Simulation summary

| Compound | Space group | System | Functional | Remark | Result | measured |
|---|---|---|---|---|---|---|
| VNb<sub>3</sub>O<sub>8</sub> | C222 | - | DFT (LDA) | doubtful | energy of mixing from NbO2 and VO2 in the I41/amd structure -6.123 meV/atom | - |
| HfTi<sub>2</sub>CN<sub>2</sub> | P3m1 | point defect B<sub>i</sub><sup>0</sup>, 24-atom cell, chemical potentials of the pure elements | PET-OMat-S (machine-learned potential) | - | defect formation energy 3.03 eV | - |
| CdI2-type hafnium diselenide | - | two-dimensional (2D) nanosheet, thickness of 4 layers | DFT (LDA) | - | ionization energy 5.54 eV | - |
| β-Ge3N4 | P63/m | - | DFT (PBEsol) | doubtful | energy of formation -0.16 eV/atom | Ge3N4 (phase not stated): formation enthalpy = -61.9 kJ/mol (298 K) |
| Sb<sub>2</sub>Y<sub>3</sub>Al<sub>3</sub>N<sub>8</sub> | Pm | - | DFT (PBE) | - | hole mass (harmonic mean over directions) 1.144 m_e | - |
| SnSi11 | R3 | neutral Si vacancy (site 6 of 7), 48-atom cell | DFT (LDA) | - | mean outward shift of the defect site's first shell of neighbours -0.429 Å; largest shift of a host atom 0.537 Å | - |
| α-GeSe | Pnma | - | DFT (LDA) | - | volume 21.8 Å³/atom | volume = 22.57 Å³/atom (diffraction) |
| rock-salt tin monoselenide | - | (0 0 1) surface plane, 12.0 Å thin film | BLYP | - | ionization energy 3.99 eV | SnSe (orthorhombic (GeS-type, Pnma)): ionisation energy = 4.92 eV ((100) face, XPS secondary cut-off) |
| chalcopyrite CuInSe2 | I-42d | (110) surface, 8.2 Å film | DFT (PBEsol) | - | surface energy 0.41 J/m2 | - |
| α-lithium boron nitride | - | point defect Si<sub>B</sub>, 1-in-4 replacement | DFT (PBEsol) | - | net spin moment of the cell 0.989 μB; largest spin moment on one atom 0.138 μB | - |
| CoFeO<sub>4</sub> | P2/m | two-dimensional (2D) nanosheet, layer number N = 1 | PBE+D3(BJ) | - | cleavage energy 0.28 J/m2 | - |
| AlGa<sub>2</sub>As<sub>3</sub> | P3m1 | point defect V<sub>Al</sub><sup>0</sup>, 54-atom host supercell | hybrid DFT (HSE06) | doubtful | net spin moment of the cell 3 μB | - |
| orthorhombic SZO | Pnma | (1 0 0) surface plane, 8.7 Å thin film | DFT (PBEsol) | - | calculated band gap 3.57 eV | - |
| InS (indium monosulfide) | Pnnm | point defect Cd<sub>In</sub>, 1-in-16 replacement | DFT (r2SCAN) | - | lattice constant a 4.503 Å; lattice constant b 10.80 Å; lattice constant c 3.979 Å; mean distance from the doped site to its 4 nearest neighbours 2.647 Å; change in volume per atom -2.612 % | - |
| zinc-blende SiSn | - | (1 1 0) surface plane, 10.7 Å film with H-terminated surfaces | DFT (LDA) | - | electron affinity 3.43 eV | - |
| Al4Ga2Se3S3 | - | sheet | DFT (PBE) | doubtful | ionization energy 6.08 eV | - |
| Cu<sub>2</sub>CeSiGe | I4mm | - | PBE+D3 | - | calculated band gap 0.00 eV | - |
| Al<sub>3</sub>Ga<sub>2</sub>NP<sub>4</sub> | Cm | (0 1 0) surface plane, 5.6 Å thin film | DFT (PBE) | - | electron affinity 4.93 eV | - |
| Sb<sub>2</sub>STe<sub>2</sub> | R3m | - | PBE0@PBE | - | calculated band gap 1.08 eV | - |
| Fe<sub>2</sub>MoB<sub>4</sub> | Immm | - | LDA (VWN) | - | net moment 0.19 μB/atom | - |
| In2GaAs2Sb | Imm2 | (010) surface, 6.4 Å film | r2SCAN+D3(BJ) | - | ionization energy 4.69 eV | - |
| Al<sub>4</sub>Co<sub>3</sub>Ru | P4/mmm | - | DFT (PBEsol) | - | lattice constant a 2.868 Å; lattice constant c 11.46 Å | - |
| Pt2GeSi | Pmc21 | (010) surface, 12.2 Å film | PET-OMat-S (machine-learned potential) | - | surface energy 1.49 J/m2 | - |
| SnGe<sub>2</sub> | P3m1 | - | DFT (PBEsol) | - | lattice constant a 4.225 Å; lattice constant c 10.37 Å; density 5.470 g/cm³; mean distance to the nearest neighbour 2.551 Å; shortest distance between two atoms other than H 2.460 Å | - |
| h-magnesium oxide | - | (0001) surface plane, 10.6 Å thin film | rigid-ion Morse (force field) | - | surface energy 0.88 J/m2 | MgO (phase not stated): surface energy = 1.2 J/m² (single crystal, effective cleavage initiation energy, approximate mean, precracked and tested at 77 K, double-cantilever beam cleavage) |
| Mn<sub>3</sub>Ca<sub>2</sub>O<sub>8</sub> | C2/m | - | revPBE | doubtful: it includes the strain energy of another functional's geometry | energy of formation -2.09 eV/atom | - |
| Pt<sub>2</sub>STe | R3m | two-dimensional (2D) nanosheet, thickness of 2 layers | optB88-vdW | doubtful | work function 4.67 eV | - |
| Tl<sub>3</sub>AsSe<sub>3</sub> (thallium arsenic selenide) | R3m | point defect As<sub>i</sub><sup>0</sup>, 28-atom host supercell | DFT (r2SCAN) | - | largest shift of a host atom 1.218 Å | - |
| ZnCdS<sub>2</sub> | P3m1 | (11-20) surface plane, 8.0 Å thin film | DFT (LDA) | - | electron affinity 4.45 eV | - |
| ZrNbN2 | P-6m2 | neutral N vacancy, 36-atom cell, from the pure elements | DFT (PBE) | - | defect formation energy 2.81 eV | - |
| Ga<sub>3</sub>InSe<sub>3</sub>S | P3m1 | point defect Sn<sub>In</sub>, 1-in-4 replacement | PBE+D3(BJ) | - | calculated widest gap near the Fermi level 0.513 eV; calculated gap between filled and empty levels 0.000 eV | - |
| cubic aluminum arsenide | - | (1 1 0) surface plane, 10.0 Å thin film | DFT (r2SCAN) | - | calculated band gap 1.16 eV | bulk AlAs (F-43m): band gap = 2.15 eV (300 K) |